Simulation summary

Na3TlBi2Se6 (space group C2/m)
functional: r2SCAN+rVV10
computed minimum direct energy gap: 1.19 eV
computed SOC-corrected band gap: 0.61 eV

K3CaIrO6 (space group R-3c)
functional: HSE06
computed minimum direct energy gap: 0.95 eV

Bi2CoO3(SO4) (space group Pbcm)
functional: r2SCAN+U+rVV10
absolute value of eQV_zz/h at the sulfur nucleus: 0.623 MHz
highest nuclear quadrupole resonance frequency of sulfur: 0.338 MHz

HoMn6Ge6 (space group P6/mmm)
functional: r2SCAN
Ho 5d partial density of states at the Fermi level per eV per Ho atom: 0.24
Mn 3d partial density of states at the Fermi level per eV per Mn atom: 0.37
Ge 4s partial density of states at the Fermi level per eV per Ge atom: 0.007
Ge 4p partial density of states at the Fermi level per eV per Ge atom: 0.096

C16H12FNO5S (space group P-1)
functional: r2SCAN+rVV10
effective mass m_n* for electrons 12° away from [011]: 8.3 m₀
effective mass m_n* for electrons 3° away from [01−1]: 9.9 m₀
effective mass of conduction electrons along a direction inclined 6° to the reciprocal lattice vector a*: 28 m₀

2H-niobium diselenide
functional: r2SCAN+rVV10
average QTAIM charge of Nb: 1.53 e
average QTAIM charge of Se: -0.77 e

Ni6SiSe2 (space group I4mm)
functional: r2SCAN
average volume of nickel atoms by Bader partitioning: 10.7 Å³
average volume of silicon atoms by Bader partitioning: 10.9 Å³
average volume of selenium atoms by Bader partitioning: 20.0 Å³

osmium tetrachloride (space group Cmmm)
functional: r2SCAN+rVV10
Os 5d electron count per atom (filled states): 6.1
occupied Os 5d band centre relative to the VBM: -2.96 eV
Cl 3p electron count per atom (filled states): 5.3
occupied Cl 3p band centre relative to the VBM: -3.17 eV

V7Ru (space group Im-3m)
functional: r2SCAN
net magnetization: 0.2 μB per atom

SrPtAs (space group I41md)
functional: r2SCAN
ε_2 at 3 eV excluding the intraband (Drude) term: 6.0
ε_2 at 5 eV excluding the intraband (Drude) term: 5.2

Rb2ZnNp3O12 (space group C2/m)
functional: HSE06
computed energy band gap: 2.9 eV

Ba3CaMo2O9 (space group C2)
functional: HSE06
computed energy band gap: 1.3 eV

C12H12O6P2Pb (space group C2/c)
functional: r2SCAN+rVV10
b-axis electron effective mass: 4.1 m₀
electron effective mass m_e* at 2° from the (001) normal: 13 m₀
electron effective mass along a direction 2° from [100]: 38 m₀

K2NpF6 (space group Immm)
functional: r2SCAN
local magnetic moment on Np: 2.60 μB

tetragonal barium magnesium disilicate
functional: r2SCAN
dE_g/dP: 70.8 meV/GPa
computed band-gap deformation potential dE_g/d ln V: -6.40 eV
modulus of hydrostatic compression: 90.3 GPa
lab value: Ba2MgSi2O7 (C2/c): bulk modulus 85 GPa (high-pressure synchrotron X-ray diffraction)

LaY2Rh9 (space group R-3m)
functional: r2SCAN
shear elastic modulus: 49.7 GPa
modulus of elasticity: 136 GPa
Poisson's ratio (μ): 0.37
ρ: 9.88 g/cm3
modulus of hydrostatic compression: 174 GPa
A^U: 2.0

CrMnCo2 (space group P4/mmm)
functional: r2SCAN
average volume of chromium atoms by Bader partitioning: 10.3 Å³
average volume of manganese atoms by Bader partitioning: 10.5 Å³
average volume of cobalt atoms by Bader partitioning: 12.5 Å³

Fe3W(PO4)6 (space group R3)
functional: r2SCAN+U
stiffness matrix element C15: 3.9 GPa

FeCu4 (space group R-3m)
functional: r2SCAN
formation energy per atom: 0.1 eV/atom

C5H4CuN2O4 (space group P21/c)
functional: HSE06
computed minimum direct energy gap: 3.83 eV

La2FeZnN (space group P4/mmm)
functional: r2SCAN
absolute value of eQV_zz/h at the nitrogen nucleus: 0.282 MHz
highest nuclear quadrupole resonance frequency of nitrogen: 0.211 MHz

HfTaV2Ge2 (space group P4mm)
functional: r2SCAN
abs(m_spin) on V (SOC): 0.60 μB

MoRhIr6 (space group P-6m2)
functional: r2SCAN
ε_2 at 3 eV excluding the intraband (Drude) term: 28
ε_2 at 5 eV excluding the intraband (Drude) term: 11

TaB3 (space group C2/m)
functional: r2SCAN
L*: 78
colour parameter a*: 0.00
CIE b*: 5
CIELAB chroma C*: 5